First-principles data

BaPtSO6 (space group P312)
functional: PET-OMat-S (machine-learned potential)
atomic volume: 14 Å³/atom

BaCaTe2 (space group R3m)
functional: PET-MAD-S 1.6 (machine-learned potential)
atomic volume: 38 Å³/atom

Hf3Mo (space group Immm)
functional: AM05
atomic volume: 20 Å³/atom

V2CP MAX phase (space group P63/mmc)
functional: DFT-LDA
atomic volume: 11 Å³/atom

NbWRhCu (space group Pmm2)
functional: r2SCAN meta-GGA
atomic volume: 15 Å³/atom

TiTa2Sb (space group Ama2)
functional: r2SCAN meta-GGA
atomic volume: 18 Å³/atom

tetrarooseveltite (bismuth(III) arsenate)
functional: rev-vdW-DF2
atomic volume: 13 Å³/atom
lab value: volume = 12.58 Å³/atom (diffraction)

BaAu2SiS3Se (space group P1)
functional: DFT (PBEsol)
atomic volume: 24 Å³/atom

CoCN2 (cobalt carbodiimide) (space group P63/mmc)
functional: r2SCAN meta-GGA
atomic volume: 9 Å³/atom

GeSe (germanium monoselenide) (space group R-3m)
functional: DFT-LDA
atomic volume: 22 Å³/atom
lab value: GeSe (Pnma): volume = 22.57 Å³/atom (diffraction)

alpha-germanium monotelluride
functional: mBEEF
atomic volume: 26 Å³/atom
lab value: GeTe (Fm-3m): volume = 27.16 Å³/atom (diffraction)

Zr2Ti2SiGe (space group Imma)
functional: r²SCAN+D3(BJ)
atomic volume: 18 Å³/atom

Cd2ZrO4 (space group Imma)
functional: DFT (PBEsol)
atomic volume: 14 Å³/atom

1T-hafnium disulphide, -3% uniaxial deformation along [11-20]
functional: r²SCAN+D3(BJ)
atomic volume: 22 Å³/atom

Ag4Zn2SnGeS8 (space group P1)
functional: r²SCAN+SOC
atomic volume: 22 Å³/atom

BBr3 (tribromoborane) (space group P63/m), at 3 gigapascals
functional: PET-OMAD-S+D3(BJ) (machine-learned potential)
atomic volume: 23 Å³/atom
lab value: BBr3 (P63/m) at ambient pressure: volume = 30.65 Å³/atom (diffraction)

BeSe (beryllium selenide) (space group P42/mnm)
functional: PET-OMAD-S (machine-learned potential)
atomic volume: 18 Å³/atom

CsCl-type PdLi
functional: vdW-DF3-opt2
atomic volume: 13 Å³/atom
lab value: volume = 13.19 Å³/atom (diffraction)

AgCd2InS4 (space group I-42m), at 6 gigapascals
functional: PBE0
atomic volume: 23 Å³/atom

La2NiZn (space group Amm2), (001) plane strained biaxially by +3%
functional: AM05
atomic volume: 24 Å³/atom

PdPt (space group C2/m)
functional: r2SCAN meta-GGA
atomic volume: 15 Å³/atom

ScGaN2 (space group P2/m)
functional: DFT (PBEsol)
atomic volume: 10 Å³/atom

SrCu2SiSe4 (space group I-42m)
functional: HISS
atomic volume: 23 Å³/atom

TiPdAu (space group I4mm), -1% biaxial strain in the (110) plane
functional: HSEsol
atomic volume: 15 Å³/atom

FrLiHgSe2 (space group I-4m2)
functional: r2SCAN meta-GGA
atomic volume: 30 Å³/atom

NbTi (space group Cmmm)
functional: DFT-LDA
atomic volume: 16 Å³/atom

Al4AsBi3 (space group P-43m)
functional: r2SCAN meta-GGA
atomic volume: 30 Å³/atom

TiMo7 (space group Cmmm)
functional: r2SCAN meta-GGA
atomic volume: 16 Å³/atom

K2InBiI6 (space group R-3)
functional: r2SCAN meta-GGA
atomic volume: 48 Å³/atom

Sn4Se7S (space group R3m)
functional: MACE-MPA-0 (machine-learned potential)
atomic volume: 27 Å³/atom

BN (space group Fm-3m)
functional: optPBE-vdW
atomic volume: 5 Å³/atom
lab value: BN (F-43m): volume = 5.91 Å³/atom (diffraction)

SrPdSn3 (space group I4mm)
functional: PET-OMat-S (machine-learned potential)
atomic volume: 27 Å³/atom
lab value: volume = 25.77 Å³/atom (diffraction)